Ag3SbSe3 (space group R3c)
functional: r2SCAN+rVV10
volume: 24.1 Å³ per atom

Al15O48PdY16 (space group P-1)
functional: GGA-PBEsol
volume: 10.3 Å³ per atom

F48RhRu8Sr7 (space group P1)
functional: r2SCANh
volume: 13.3 Å³ per atom

Sr8Cu8BrF31 (space group Cm)
functional: r2SCAN+U
volume: 14.4 Å³ per atom

RbNi3As2 (space group C2/m)
functional: r²SCAN
volume: 18.6 Å³ per atom

SrAl2As2 (space group P63/mmc)
functional: r²SCAN
volume: 24.8 Å³ per atom

ramsdellite O2Ti, non-spin-polarized
functional: r²SCAN
volume: 11.3 Å³ per atom
experiment: O2Ti (Pnma): volume = 11.43 Å³/atom (diffraction)

Nb4N3 (space group P-31m)
functional: r²SCAN
volume: 12.1 Å³ per atom

Ag4SiO4 (space group P42/n)
functional: HSE
volume: 15.2 Å³ per atom
experiment: volume = 14.75 Å³/atom (diffraction)

defect chalcopyrite Ga2HgSe4 (space group I-4)
functional: r2SCAN+rVV10
volume: 25.6 Å³ per atom

ZrGe2O6 (space group P42/mnm), no spin
functional: r²SCAN
volume: 10.5 Å³ per atom

AsBe2Ta5 (space group I4/mcm)
functional: r²SCAN
volume: 15.0 Å³ per atom